Crystal & Symmetry & System & Theory & Remark & Result & experiment \\
\hline
tetragonal PtCuGa$_{4}$ & P4/mmm & (101) face, t$_{film}$ = 13.5 Å & BEEF-vdW & - & electron work function 4.47 eV & - \\
orthorhombic Zr$_{2}$Al$_{3}$ & Fdd2 & - & LDA & - & density of electronic states g(E) within roughly 0.2 eV on either side of the Fermi level 0.585 states/eV per atom & - \\
trigonal Sc$_{2}$CF$_{2}$ & P$\bar{3}$m1 & - & vdW-DF3-opt1 & without LO-TO splitting & highest-frequency Γ mode without LO–TO splitting 656 cm⁻¹ & - \\
FeSbSe & P21/c & (010) surface, 12.1 Å film & v2-sregTM & - & E$_{vac}$ − E$_{CBM}$ 4.60 eV & - \\
trigonal MgCd$_{5}$S$_{4}$Te$_{2}$ & P3m1 & antimony substitutional on tellurium (SbTe) (next to 4 Cd), substituted fraction x = 1/8 & HSE06 & - & calculated E$_{gap}$ (HOMO-LUMO) 0.000 eV & - \\
triclinic Ga$_{3}$Al$_{3}$PAs$_{5}$ & P1 & silicon substitutional on arsenic (SiAs) (site 2 of 5), substituted fraction x = 1/10 & r2SCAN & - & ΔE$_{sub}$ 2.23 eV & - \\
tetragonal Cs$_{2}$TeCl$_{4}$I$_{2}$ & I4/mmm & (101) face, t$_{film}$ = 18.8 Å & r2SCAN & - & E$_{surf}$ 0.06 J m-2 & - \\
monoclinic Sc$_{4}$SbTe$_{4}$ & C2/m & - & r2SCAN & - & lattice parameter a 13.82 Å; b 4.145 Å; lattice constant c 10.20 Å & - \\
tetragonal Co$_{4}$Pt$_{3}$Pd & P4/mmm & - & PBEsol & - & density of electronic states g(E) within roughly 0.4 eV on either side of the Fermi level 1.184 states/eV per atom; spin polarization ratio near the Fermi energy -59.37 %; largest single-site spin moment (m$_{max}$) 1.886 μ_B & - \\
hexagonal NbPdGe & P$\bar{6}$2m & neutral hydrogen interstitial defect (H$_\text{i}$), supercell size: 27 atoms, reference: pure elements & PBEsol & - & ΔE$_{f}$ 0.24 eV & - \\
tetragonal LaNb$_{2}$Al$_{4}$ & I4/mmm & (100) face, t$_{film}$ = 10.5 Å & HSE03 & - & density of electronic states g(E) within roughly 0.2 eV on either side of the Fermi level 0.562 states/eV per atom & - \\
rock salt radium oxide & - & (110) face, t$_{film}$ = 22.1 Å & SCAN+rVV10 & doubtful: it includes the strain energy of another functional's geometry & E$_{surf}$ 0.82 J m-2 & - \\
triclinic LiCdBO$_{3}$ (lithium cadmium borate) & P$\bar{1}$ & (001) face, t$_{film}$ = 11.0 Å & HSE06 & - & calculated energy band gap 4.32 eV & - \\
hexagonal perovskite Ba$_{5}$Ta$_{4}$O$_{15}$ & - & tin substitutional on tantalum (SnTa) (3-fold site), substituted fraction x = 1/4 & optB86b-vdW & - & calculated maximum gap around the Fermi energy 2.587 eV; calculated E$_{gap}$ (HOMO-LUMO) 0.000 eV & Ba5Ta4O15 (P-3m1): optical gap = 4.06 eV (undoped) \\
rhombohedral Sr$_{2}$P & R$\bar{3}$m & - & r2SCAN+rVV10 & - & E$_{form}$ -1.01 eV per atom & - \\
monoclinic LiCrP$_{2}$O$_{7}$ (lithium chromium diphosphate) & P2$_{1}$ & neutral oxygen-site vacancy (VO) (site 1 of 7), supercell size: 44 atoms, reference: pure elements & r2SCAN & - & ΔE$_{f}$ 4.62 eV & - \\
trigonal PtNiAgAl$_{3}$ & P3m1 & neutral silver self-interstitial (Ag$_\text{i}$), supercell size: 24 atoms, reference: pure elements & vdW-DF3-opt1 & doubtful: it includes the strain energy of another functional's geometry & ΔE$_{f}$ 1.54 eV & - \\
tetragonal CdF$_{2}$ (cadmium difluoride) & P4$_{2}$/mnm & (110) face, t$_{film}$ = 7.2 Å & BEEF-vdW & - & E$_{vac}$ − E$_{CBM}$ 5.61 eV & CdF2 (fluorite, Fm-3m): electron affinity = 4 eV (single crystal, photoemission yield) \\
TaV5W6 & - & (001) film, about 13 Å thick ({110} on the underlying cubic axes) & PBEsol & - & density of electronic states g(E) within roughly 0.2 eV on either side of the Fermi level 0.873 states/eV per atom & - \\
Ba4CaTa3O12 & Im-3m & - & HSE06 & - & density of electronic states g(E) within roughly 0.4 eV on either side of the Fermi level 0.228 states/eV per atom; G$_{VRH}$ 79.94 GPa; isotropic Young's modulus in the Voigt–Reuss–Hill (VRH) scheme 204.5 GPa; elastic constant C$_{11}$ 279.2 GPa; elastic constant C$_{12}$ 91.62 GPa; elastic constant C$_{44}$ 71.84 GPa & - \\
HfNb2B4 & Immm & Ga substituting for B (9-fold site), 1 in 20 & PBEsol & - & density of electronic states g(E) within roughly 0.4 eV on either side of the Fermi level 0.185 states/eV per atom & - \\
cubic Ni$_{2}$MnIn & Fm$\bar{3}$m & (110) face, t$_{film}$ = 4.2 Å & PBEsol & - & density of electronic states g(E) within roughly 0.2 eV on either side of the Fermi level 0.699 states/eV per atom; spin polarization ratio near the Fermi energy -13.03 %; largest single-site spin moment (m$_{max}$) 3.670 μ_B & - \\
orthorhombic Ag$_{2}$HgSI$_{2}$ & Cmc2$_{1}$ & (100) face, t$_{film}$ = 13.6 Å & LDA & - & IP 6.05 eV & - \\
hexagonal MoTe$_{2}$ (molybdenum(IV) telluride) & P6$_{3}$mc & ultrathin sheet, 2L & rVV10 & - & E$_{vac}$ − E$_{CBM}$ 4.03 eV & MoTe2 (P63/mmc): electron affinity = 4.14 eV (film, 5.6 nm, UPS valence edge combined with the Tauc gap) \\
Re3Cl8F & Cm & far pair & DSH & - & calculated maximum gap around the Fermi energy 2.209 eV; calculated E$_{gap}$ (HOMO-LUMO) 2.209 eV & - \\
tetragonal MgLa$_{2}$Y & P4mm & tantalum substitutional on yttrium (TaY), substituted fraction x = 1/8 & HSE06 & doubtful: the cells may differ in a second way, such as a distortion that only some of them made, so their differences needn't come from the stated change & density of electronic states g(E) within roughly 0.4 eV on either side of the Fermi level 0.980 states/eV per atom & - \\
In3Al2P3Sb2 & R3m & - & r2SCAN & doubtful: the gap is so narrow that the bands may be crossed or inverted & calculated energy band gap 0.03 eV & - \\
orthorhombic CaLa$_{2}$Ni$_{2}$ & Cmmm & (110) face, t$_{film}$ = 12.1 Å & PBEsol & - & electron work function 2.70 eV & - \\
tetragonal PtPdAgAl & P4mm & cadmium substitutional on aluminum (CdAl), substituted fraction x = 1/8 & MS-PBEl & - & density of electronic states g(E) within roughly 0.4 eV on either side of the Fermi level 0.264 states/eV per atom & - \\
monoclinic BaNi$_{3}$P$_{2}$ & C2/m & (100) face, t$_{film}$ = 13.2 Å & MS-B86bl & - & electron work function 3.03 eV & - \\
rhombohedral La$_{2}$PTe & R3m & neutral tellurium self-interstitial (Te$_\text{i}$), cell size N$_{atoms}$ = 28 & r2SCAN & - & density of electronic states g(E) within roughly 0.4 eV on either side of the Fermi level 0.421 states/eV per atom & - \\
tetragonal Ca$_{2}$CuO$_{2}$Cl$_{2}$ (CCOC) & I4/mmm & (100) face, t$_{film}$ = 7.6 Å & r2SCAN & - & calculated energy band gap 0.00 eV & bulk Ca2CuO2Cl2 (I4/mmm): optical gap = 2.04 eV (charge-transfer peak in steady-state reflectivity at room temperature) \\